We ran optPBE-vdW on MgScPt (I4mm) (remark: without LO-TO splitting) and found that its highest optical phonon frequency at Γ is 324 cm⁻¹.

We ran EAM (force field) on NiAg₄Cu₂ (I4/mmm) (remark: without LO-TO splitting) and found that its highest optical phonon frequency at Γ is 228 cm⁻¹.

When chalcopyrite cadmium tin arsenide (+1.6% biaxial strain in the (110) plane) is calculated with PBEsol (remark: without LO-TO splitting), the highest optical phonon frequency at Γ is 216 cm⁻¹.

When Al₄P₃N (R3m) is calculated with r²SCAN (remark: without LO-TO splitting), the highest optical phonon frequency at Γ is 700 cm⁻¹.

We ran SevenNet-l3i5 (machine-learned potential) on ordered Mg₀.₅Cd₀.₅CuO₂ (R3m) (remark: without LO-TO splitting) and found that its highest optical phonon frequency at Γ is 537 cm⁻¹.

We ran PBEsol on Cd2GeSe4 (I-4) (remark: without LO-TO splitting) and found that its highest optical phonon frequency at Γ is 277 cm⁻¹.

When ordered Sc₀.₅In₀.₅N (Pmma) is calculated with PBEsol (remark: without LO-TO splitting), the highest optical phonon frequency at Γ is 588 cm⁻¹.

When TiNbVBi (I4/mmm) (+1% biaxial strain in the (100) plane, other dimensions held) is calculated with r²SCAN (remark: without LO-TO splitting), the highest optical phonon frequency at Γ is 246 cm⁻¹.

When ordered Sr₂AsCl₀.₅Br₀.₅ (P2/m) is calculated with PBEsol (remark: without LO-TO splitting), the highest optical phonon frequency at Γ is 175 cm⁻¹.

When Tl₃TeBr (C2/m) (-1.5% biaxial strain in the (100) plane) is calculated with PBEsol (remark: without LO-TO splitting), the highest optical phonon frequency at Γ is 108 cm⁻¹.

When CaBeZnTe₃ (P3m1) is calculated with PBEsol (remark: without LO-TO splitting), the highest optical phonon frequency at Γ is 448 cm⁻¹.

We ran rVV10 on Sb₂Se₃ (antimony selenide) (P3̄m1) (remark: without LO-TO splitting) and found that its highest optical phonon frequency at Γ is 194 cm⁻¹. Experimentally, Sb2Se3 (orthorhombic Pbnm, Pnma) has a highest zone-centre phonon of 213.3 cm⁻¹ (single crystal, Raman spectroscopy).

We ran PBEsol on B1 zinc oxide (+1.5% uniaxial strain along [001]) (remark: without LO-TO splitting) and found that its highest optical phonon frequency at Γ is 256 cm⁻¹. As measured, ZnO (P63mc) has a highest zone-centre phonon of 552 cm⁻¹ (the silent B1 mode, at 10 K, by inelastic neutron scattering, on a single crystal).

We ran EAM (force field) on ordered W₀.₅Mo₀.₅Pt₂ (P4/mmm) (+1.6% uniaxial strain along [001]) (remark: without LO-TO splitting) and found that its highest optical phonon frequency at Γ is 180 cm⁻¹.

When BaCaCdP2 (Cmc21) is calculated with r²SCAN (remark: without LO-TO splitting), the highest optical phonon frequency at Γ is 274 cm⁻¹.

When CsRbHCl (R3m) is calculated with HSE06 (remark: without LO-TO splitting), the highest optical phonon frequency at Γ is 543 cm⁻¹.

When RuTi₃CN (Amm2) is calculated with HSE06 (remark: without LO-TO splitting), the highest optical phonon frequency at Γ is 772 cm⁻¹.

When LaAuSn (P6₃mc) (+2% biaxial strain in the (0001) plane, other dimensions held) is calculated with PET-OMat-S (machine-learned potential) (remark: without LO-TO splitting), the highest optical phonon frequency at Γ is 136 cm⁻¹.

We ran PBEsol on In₂O₃ (indium oxide) (C2/m) (on the lattice of Sc2O3) (remark: without LO-TO splitting) and found that its highest optical phonon frequency at Γ is 739 cm⁻¹. In the lab, unstrained In2O3 (cubic bixbyite, Ia-3) shows a highest zone-centre phonon of 636.2 cm⁻¹ (single crystal, 10 K, Raman spectroscopy).

We ran HSE06 on GaAs (gallium arsenide) (P4₂/mnm) (+2.4% biaxial strain in the (001) plane) (remark: without LO-TO splitting) and found that its highest optical phonon frequency at Γ is 273 cm⁻¹. In experiments on unstrained GaAs (F-43m), the highest zone-centre phonon is 268.2 cm⁻¹ (far-infrared ellipsometry).

When La₂SeO₅ (Aem2) is calculated with HSE06+D3(BJ) (remark: without LO-TO splitting), the highest optical phonon frequency at Γ is 859 cm⁻¹.

When perovskite lanthanum scandate (+2.4% uniaxial strain along [010]) is calculated with r²SCAN+D3(BJ)-ATM (remark: without LO-TO splitting), the highest optical phonon frequency at Γ is 671 cm⁻¹.

When Y₃GaAlN₅ (R3m) is calculated with r²SCAN (remark: without LO-TO splitting), the highest optical phonon frequency at Γ is 774 cm⁻¹.

We ran PET-OMAD-S (machine-learned potential) on ZnIr₂Te₄ (Fd3̄m) (remark: without LO-TO splitting) and found that its highest optical phonon frequency at Γ is 203 cm⁻¹.